[PBE+D3(BJ)] HfS2, freestanding sheet, bilayer, 180° twist, S on top of Hf: ionisation energy = 6.33 eV
[TPSS] orthorhombic Pt2GeSi (space group Pmc21, No. 26): V/N = 15.8 Å^3/atom
[HSE06 hybrid DFT] ZrSSe, sheet, two layers, parallel, Se over Se: calculated band gap E_g = 1.18 eV
[BLYP] La2MnCoSiGe (space group Pmm2), 1 + 1 superlattice (remark: doubtful: the average over energy may be far from the value at the Fermi level itself, and can even change the other way): N(E) within ~0.4 eV of E_F = 0.856 states/eV per atom, degree of spin polarisation around E_F = -19.12 %
[PBE+SOC] tetragonal Ba2F2BrCl (space group P4mm, No. 99), (1+1) SL: electron effective mass = 0.58 mₑ
[DFT (PBEsol)] ZB GaAs: V/N = 22.7 Å^3/atom; vs measured: volume 22.59 Å³/atom (diffraction)
[RPBE] BaSrMnWO6 (space group R-3m), 2 + 2 superlattice: net magnetization = 0.46 Bohr magnetons per atom
[MACE-MPA-0 (machine-learned potential)] tetragonal CaCdAsH (space group P4/mmm, No. 123), (1+1) SL: formation enthalpy = -0.34 eV per atom
[DFT (PBEsol)] Mo2TiVSi4 (space group Pmm2): N(E) within ~0.4 eV of E_F = 0.603 states/eV per atom
[r2SCAN meta-GGA] trigonal InAlPSb (space group P3m1, No. 156): hole conductivity effective mass (directional harmonic mean) = 0.185 mₑ
[HSE06@PBE] InGaSSe, freestanding sheet, bilayer, 180° twist, S on top of Ga: calculated minimum direct band gap = 2.014 eV
[DFT-LDA] tetragonal SrNaInHg (space group P4/nmm, No. 129), (1+1) SL: N(E) within ~0.4 eV of E_F = 0.635 states/eV per atom